Calculated properties

Y2GeMoS8 (I-4m2, No. 119), (001) in-plane biaxial strain of -3% by PET-OMat-S (machine-learned potential) → average volume per atom 24.2 Å^3/atom
In5GaNAs5 (Cm), -0.75% uniaxial strain along [001] by PBEsol → average volume per atom 24.7 Å^3/atom
RbLaIrO4 (I4mm), +1% biaxial strain in the (100) plane by MACE-MPA-0 (machine-learned potential) → average volume per atom 14.8 Å^3/atom
gold germanide AuGe2 (Fm-3m, No. 225) by MS2 → average volume per atom 19.8 Å^3/atom
dicesium sodium yttrium hexachloride (P4/mmm, No. 123), P4/mmm ordering, 33% unlike pairs by LDA → average volume per atom 28.8 Å^3/atom [observed: Cs2NaYCl6 (Fm-3m): volume = 30.97 Å³/atom (diffraction)]
potassium lithium zinc sulfide K3LiZn2S4 (Imm2, No. 44), external pressure of 5 GPa by CHGNet 0.3.0+D3(BJ) (machine-learned potential) → average volume per atom 20.0 Å^3/atom
tantalum niobium carbide TaNbC (P3m1, No. 156), (0001) in-plane biaxial strain of -0.75% by PET-MAD-S 1.6 (machine-learned potential) → average volume per atom 13.8 Å^3/atom
hcp Mg (P63/mmc), +2.25% uniaxial strain along [11-20] by LDA → average volume per atom 21.7 Å^3/atom [observed: unstrained Mg (P63/mmc): volume = 23.79 Å³/atom (diffraction)]